DFT results

Q: What does DFT-LDA give for Ba_{Rb} in RbMg4Bi3 in P4/mmm (1-in-4 replacement)?
A: The calculated maximum gap around the Fermi energy is 0.281 eV and the calculated energy separation between the highest filled and lowest empty states is 0.000 eV.

Task: estimate the r²SCAN+SOC result for V_{Au}^× in AuAlS2 in R-3m (calculated in a cell of 64 atoms).
Answer: calculated maximum gap around the Fermi energy 1.902 eV and calculated energy separation between the highest filled and lowest empty states 0.000 eV

When AgGa0.5In0.5Te2 (alloy, I-42d) is measured, the band gap is 1.14 eV (film, optical absorption).
Q: What does HSE12 give for Ag2InGaTe4 in I-42m?
A: The calculated maximum gap around the Fermi energy is 1.050 eV and the calculated energy separation between the highest filled and lowest empty states is 1.050 eV.

Task: estimate the HSE06 hybrid DFT result for Ga3Al2P3Sb2 in Cm.
Answer: calculated maximum gap around the Fermi energy 0.974 eV and calculated energy separation between the highest filled and lowest empty states 0.974 eV

Task: estimate the HSE06 hybrid DFT result for Cs4Au2AsBi in Amm2.
Answer: calculated maximum gap around the Fermi energy 1.524 eV and calculated energy separation between the highest filled and lowest empty states 1.524 eV

Task: estimate the PBEsol+U result for Cs6Fe2O5 in Cm.
Answer: calculated maximum gap around the Fermi energy 1.783 eV and calculated energy separation between the highest filled and lowest empty states 1.783 eV

Q: What does HSE06 hybrid DFT give for F_{N} in pyrite-type GeN2 (6.25% F-doped)?
A: The calculated maximum gap around the Fermi energy is 3.554 eV and the calculated energy separation between the highest filled and lowest empty states is 3.554 eV.

Task: estimate the HSE06 hybrid DFT result for I_{Br} (site 2 of 2) in Cs4HClBr2 in P2/m (1-in-8 replacement).
Answer: calculated maximum gap around the Fermi energy 4.186 eV and calculated energy separation between the highest filled and lowest empty states 4.186 eV

Task: estimate the B3PW91 result for O substituting for F (3-fold site) in KMnF3 in Pnma (8.33% O) (remark: not the ground state).
Answer: calculated maximum gap around the Fermi energy 1.691 eV, calculated energy separation between the highest filled and lowest empty states 1.586 eV, total spin magnetic moment of the cell 19 μB and maximum site-projected spin moment 4.631 μB

Task: estimate the HSE06 hybrid DFT result for YSc2InN4 in Cmmm.
Answer: calculated maximum gap around the Fermi energy 1.836 eV and calculated energy separation between the highest filled and lowest empty states 1.836 eV

Q: What does WC give for Li6Nb2PO6 in P1 (intermediate defect pair) (remark: doubtful: the moment doesn't fit the electron count, so bands are partly filled on this k-mesh)?
A: The calculated maximum gap around the Fermi energy is 0.601 eV and the calculated energy separation between the highest filled and lowest empty states is 0.000 eV.

Task: estimate the HSE06 hybrid DFT result for MnCr2GeS6 in R3 (remark: doubtful).
Answer: calculated maximum gap around the Fermi energy 1.043 eV

Experiment gives Ag3AsO4 (P-43n) an optical gap of 1.55 eV (from a Tauc plot for direct transitions, at an unstated temperature, by diffuse reflectance, on a powder).
Q: What does HSE06 hybrid DFT give for silver arsenate (Ag3AsO4) in R3c?
A: The calculated maximum gap around the Fermi energy is 1.488 eV and the calculated energy separation between the highest filled and lowest empty states is 1.488 eV.

Task: estimate the HSE06 hybrid DFT result for I_{Pt}^× in a sheet of AcPtI (calculated in a cell of 24 atoms).
Answer: calculated maximum gap around the Fermi energy 0.783 eV and calculated energy separation between the highest filled and lowest empty states 0.000 eV

Q: What does DD-PBE0 give for a neutral In-on-Ga antisite (site 2 of 2) in InGa2Al3Sb6 in Cm (36-atom cell)?
A: The calculated maximum gap around the Fermi energy is 0.872 eV and the calculated energy separation between the highest filled and lowest empty states is 0.872 eV.

Q: What does HSE06 hybrid DFT give for Ge3N4 in I41/amd?
A: The calculated maximum gap around the Fermi energy is 3.454 eV and the calculated energy separation between the highest filled and lowest empty states is 3.454 eV.

Q: What does TASK give for Sc3InAl2N6 in P2/m?
A: The calculated maximum gap around the Fermi energy is 1.746 eV and the calculated energy separation between the highest filled and lowest empty states is 1.746 eV.

Measurements on undoped HfS2 (P-3m1) find a band gap of 1.96 eV (indirect).
Task: estimate the HSE06 hybrid DFT result for Li_{Hf} in 1T-hafnium disulfide (1-in-9 replacement) (remark: doubtful: a hybrid seldom loses a moment, so this one has probably kept a false state from its start).
Answer: calculated maximum gap around the Fermi energy 1.623 eV, calculated energy separation between the highest filled and lowest empty states 0.000 eV, total spin magnetic moment of the cell 0.000 μB and maximum site-projected spin moment 0.000 μB

Q: What does r²SCANh give for V_{Se}^× (site 2 of 3) in WMo3Se6Te2 in Imm2 (calculated in a cell of 24 atoms)?
A: The calculated maximum gap around the Fermi energy is 0.620 eV and the calculated energy separation between the highest filled and lowest empty states is 0.620 eV.

Q: What does rVV10 give for P_{Ge} in scheelite-type zirconium germanate (1-in-10 replacement)?
A: The calculated maximum gap around the Fermi energy is 3.074 eV and the calculated energy separation between the highest filled and lowest empty states is 0.058 eV.

Q: What does HSE06 hybrid DFT give for Ru_{W} in scheelite-type barium tungstate (1-in-4 replacement) (remark: doubtful)?
A: The calculated maximum gap around the Fermi energy is 2.533 eV.

Q: What does r²SCAN+rVV10 give for a neutral F interstitial in InMnVF6 in P312 (27-atom cell)?
A: The calculated maximum gap around the Fermi energy is 0.879 eV and the calculated energy separation between the highest filled and lowest empty states is 0.000 eV.

Task: estimate the HSE06 hybrid DFT result for Mg3Cd2Zn3O8 in P3m1.
Answer: calculated maximum gap around the Fermi energy 2.217 eV and calculated energy separation between the highest filled and lowest empty states 2.217 eV

Task: estimate the r2SCAN meta-GGA result for Se_{Te} (next to 1 Be) in BeCd4Te5 in Cm (1-in-15 replacement).
Answer: calculated maximum gap around the Fermi energy 1.364 eV and calculated energy separation between the highest filled and lowest empty states 1.364 eV

Task: estimate the r²SCAN50 result for Ge_{Si}^× (site 2 of 2) in SnSiGe2 in Pmc2_1 (calculated in a cell of 32 atoms).
Answer: calculated maximum gap around the Fermi energy 2.163 eV and calculated energy separation between the highest filled and lowest empty states 2.163 eV

Task: estimate the vdW-DF-C09 result for In6AlP4As3 in Cm.
Answer: calculated maximum gap around the Fermi energy 0.207 eV and calculated energy separation between the highest filled and lowest empty states 0.207 eV

Task: estimate the r2SCAN meta-GGA result for Cr_{Cd} in cadmium cyanamide (CdCN2) in R-3m (1-in-8 replacement).
Answer: calculated maximum gap around the Fermi energy 1.571 eV and calculated energy separation between the highest filled and lowest empty states 0.000 eV

Task: estimate the DD-r²SCANH result for Pt_{Ni} in Ca2NiWO6 in P2_1/c (1-in-4 replacement).
Answer: calculated maximum gap around the Fermi energy 2.054 eV, calculated energy separation between the highest filled and lowest empty states 2.054 eV, total spin magnetic moment of the cell 6 μB and maximum site-projected spin moment 1.762 μB

Task: estimate the DSH result for Na2CdBr4 in Cmmm.
Answer: calculated maximum gap around the Fermi energy 6.108 eV and calculated energy separation between the highest filled and lowest empty states 6.108 eV

Q: What does HSE06 hybrid DFT give for Sr_{K} in rinneite K3NaFeCl6 (1-in-12 replacement) (remark: doubtful: the cells may differ in a second way, such as a distortion that only some of them made, so their differences needn't come from the stated change)?
A: The calculated maximum gap around the Fermi energy is 1.889 eV.

In experiments on CdSe0.6Te0.4 (hexagonal, P63mc), the band gap is 1.55 eV (film, optical absorption).
Q: What does HSE06 hybrid DFT give for Cd5Se3Te2 in I-4m2?
A: The calculated maximum gap around the Fermi energy is 1.388 eV and the calculated energy separation between the highest filled and lowest empty states is 1.388 eV.

Task: estimate the HSE06 hybrid DFT result for H substituting for O (site 3 of 7) in Al2Ti2GeO9 in C2/m (1 in 18) (remark: doubtful).
Answer: calculated maximum gap around the Fermi energy 2.146 eV, calculated energy separation between the highest filled and lowest empty states 1.656 eV, total spin magnetic moment of the cell 1 μB and maximum site-projected spin moment 0.315 μB